First-principles data

1. KLaS$_2$ (R-3m, #166): DFT-HSE06 theoretical band gap E$_g$ 3.3 eV [measured: KLaS2 (R-3m): band gap 3.82 eV (doped, band edge in photoluminescence excitation)]
2. Ag$_2$Sn$_2$Sr (I4/mmm, #139): DFT (LDA) mean atomic volume 24 A^3/atom [measured: volume 25.58 Å³/atom (diffraction)]
3. AsGa, -1.5% (111) biaxial strain: GFN1-xTB (tight binding) mean atomic volume 24 A^3/atom [measured: unstrained AsGa (F-43m): volume 22.59 Å³/atom (diffraction)]
4. Hg2TeS (P-4m2): DFT-HSE06 theoretical band gap E$_g$ 0.0 eV
5. ordered Sn$_{0.75}$Si$_{0.25}$O$_2$ (Immm, #71): PET-OMAD-S (machine-learned potential) incompressibility 199 GPa
6. Ir2P (Fm-3m): DFT-PBE ΔE$_f$ -0.4 eV/atom
7. L12 Ag$_3$Mg (Pm-3m, #221), -2.4% (001) biaxial strain: DFT-PBEsol ρ$_{0λ}$ within the basal plane 8.679 10⁻¹⁶ Ω m², product of resistivity and electron mean free path along the c direction 8.031 10⁻¹⁶ Ω m², average in-plane stress (σ$_{xx}$ + σ$_{yy}$)/2 (tensile > 0) -2.026 GPa
8. C$_2$TaZr (P-4m2, #115): DFT-r2SCAN phonon contribution to the basal-plane electrical resistivity at 300 K 17.47 μΩ·cm, phonon-limited resistivity along the c axis at 300 K 18.59 μΩ·cm, e-ph coupling constant 0.390, electron mean free path (EMFP) at 300 K 8.646 nm